| Formula | Symmetry | System | Theory | Result | expt. |
|---|---|---|---|---|---|
| Mg-Ag compound MgAg2 | #194 | - | PBE | cell volume per atom 19.8 Å3/atom | - |
| Ta-Nb compound TaNb3 | #225 | (001) in-plane biaxial strain of -2% | PBEsol | density 11.09 g/cc; nearest-neighbor distance averaged over all atoms 2.818 angstrom; shortest center-to-vertex distance in the Nb coordination polyhedron 2.818 angstrom; d_max from Nb to its first coordination shell 2.818 angstrom; εzz (z normal to the (001) plane) 2.225 % | - |
| scandium yttrium oxide (ScY3O6) | #146 | - | SevenNet-l3i5 (machine-learned potential) | cell volume per atom 14.1 Å3/atom | - |
| cobalt rhodium oxide (CoRh2O4) | #227 | under 2 GPa pressure | PBE | maximum site-projected spin moment 2.241 μB | CoRh2O4 (cubic spinel, Fd-3m) at ambient pressure: ordered moment = 3.11 μB (for Co, 4 K, neutron powder diffraction) |